Calculated properties

When NdCu3Ru4O12 in Im-3 is calculated with DFT-r2SCAN (remark: 4f moments left out), the maximum on-site magnetic moment is 0.83 μB, the magnetization is 0.23 T and the abs(P(EF)) is 100 %.

When Ga9Sb7Se9 in P3, trigonal is calculated with the study of doping limits (r2SCAN+rVV10, against HSE06's band edges), the E_pin(p-type) − E_VBM is -0.94 eV.

We ran DFT-r2SCAN on the (201) surface of Zr5Ge2 in C2/c and found that its WF is 3.8 eV.

We ran DFT-r2SCAN on Be2SnSiN4 in Pc, monoclinic and found that its volume per atom is 10 Å³ per atom.

When the (101) surface of Be(HCO3)2 in C2221 is calculated with r2SCAN+rVV10, the electron affinity (semilocal DFT) is 1.58 eV and the semi-local DFT ionization potential (IP) is 8.14 eV.

We ran DFT-HSE06 on TlYW2O8 in I-4, tetragonal and found that its calculated E_gap is 2.9 eV.

We ran DFT-r2SCAN on Mn3Ir3Pd2 in P4mm, tetragonal and found that its decomposition energy (negative if stable) is 51 meV per atom and its DOS(EF) is 0.63 per eV per atom.

We ran r2SCAN+rVV10 on Sr6Ni2AsCl5 in I4/mmm, tetragonal and found that its E_f is -1.5 eV per atom.

When cadmium iodide (CdI2) in P42/nmc, tetragonal is calculated with r2SCAN+D4, the calculated minimum direct energy gap is 2.64 eV. Experiment gives CdI2 (P63mc) a smallest direct gap of 3.8 eV (at an unstated temperature, by optical reflectivity, on a single crystal).

We ran DFT-r2SCAN on a neutral selenium vacancy in Ba4Mo3Se7 in Fm-3m, cubic (μ_Se at the Se-rich limit) and found that its formation enthalpy is 3.8 eV.

We ran RPBE on the (10-1) surface of Y6RhTe5 in C2/m (slab: large) and found that its H adsorption energy (RPBE) is -0.79 eV, its RPBE adsorption energy of CH3 is 0.37 eV and its energy of adsorption of H minus that of CH3 using the Hammer–Hansen–Nørskov revised PBE (RPBE) functional is -1.16 eV.

We ran DFT-r2SCAN on hydrogen in an interstitial position in Tc3Al5B in Cmcm, orthorhombic and found that its binding energy of a single interstitial H atom is 0.06 eV, its relaxation volume Ω_rel of an interstitial hydrogen atom is 2.4 Å^3 and its total magnetic moment of the cell with one extra H atom relative to the pristine cell is 1.22 μB.

When GdPaO4 in P4/mmm is calculated with DFT-r2SCAN, the G is 87 GPa and the Young modulus is 229 GPa.

When NaBa2IrO6 in Fm-3m is calculated with DFT-r2SCAN, the bulk modulus B0 is 93 GPa.

When Mg2PtO4 in Imma is calculated with B3LYP, the volume per atom is 11 Å³ per atom.

When CoRu3Si4 in Im-3m, cubic is calculated with DFT-r2SCAN, the bulk modulus B0 is 260 GPa.

We ran DFT-r2SCAN on Eu2Pt2O7 pyrochlore(3 3 1) and found that its surface energy is 1.5 J m⁻².

When LiNi4Zn4GaGe2 in Imma is calculated with RPBE (remark: −0.14 eV and −0.52 eV on other faces), the O adsorption energy (RPBE) is -0.31 eV.

We ran DFT-r2SCAN on LaPaO4 in I41/amd, tetragonal and found that its D_calc is 8.56 g cm⁻³, its decomposition energy (negative if stable) is 36 meV per atom and its cohesive energy (E_coh) is 7.56 eV per atom.

We ran r2SCAN+rVV10 on gallium antimonate (GaSbO4) in P21212, orthorhombic and found that its net magnetization is 0.0 μB/atom.

We ran HSE06, as a correction to r2SCAN on the (001) surface of CsLiO in Pnma and found that its ionisation energy (IE) of the most stable crystal face calculated with HSE06 is 2.59 eV and its E_vac − EC (HSE06) is -1.11 eV.

We ran r2SCAN+U on ZnNi3O4 in Pm-3m, cubic and found that its E_f is -1.3 eV per atom.

We ran r2SCAN+rVV10 on K2Cd2AsI3 in P-4m2, tetragonal and found that its decomposition energy (negative if stable) is 44 meV per atom.

When Cs11La13N2Se18S5 in Pm, monoclinic is calculated with DFT-r2SCAN, the D_calc is 4.83 g cm⁻³, the decomposition energy (negative if stable) is 42 meV per atom and the cohesive energy (E_coh) is 4.65 eV per atom.

We ran DFT-r2SCAN on Pt6Sn5 in C2/c, monoclinic and found that its E_f is -0.5 eV per atom.

We ran DFT-r2SCAN on an oxygen self-interstitial in ortho-II YBCO6.5 and found that its binding energy of a single interstitial O atom is 1.02 eV, its relaxation volume Ω_rel of an interstitial oxygen atom is -0.7 Å^3, its total magnetic moment of the cell with one extra O atom relative to the pristine cell is 0.01 μB and its abs(ΔV) for one added O atom is 0.7 Å^3.

When Sc3CuZn2N in P4/nmm is calculated with DFT-r2SCAN (remark: the magnetic order is undecided), the net magnetization is 0.1 μB/atom.

We ran DFT-r2SCAN on HfFeAl in P-62m, hexagonal and found that its D_calc is 9.12 g cm⁻³, its decomposition energy (negative if stable) is 125 meV per atom, its cohesive energy (E_coh) is 5.15 eV per atom and its DOS(EF) is 0.85 per eV per atom.

When CaAl2Se4 in P-3m1, trigonal is calculated with r2SCAN+rVV10, the bulk modulus B0 is 35 GPa.

When Na2CdO2 in C2/c is calculated with DFT-r2SCAN, the D_calc is 4.24 g cm⁻³, the decomposition energy (negative if stable) is -2 meV per atom and the cohesive energy (E_coh) is 3.13 eV per atom.

When ZnBeS2 in I-42d, tetragonal is calculated with r2SCAN+rVV10, the E_f is -1.1 eV per atom.

We ran DFT-r2SCAN on Pa2SnO6 in I4/mmm, tetragonal and found that its volume per atom is 14 Å³ per atom.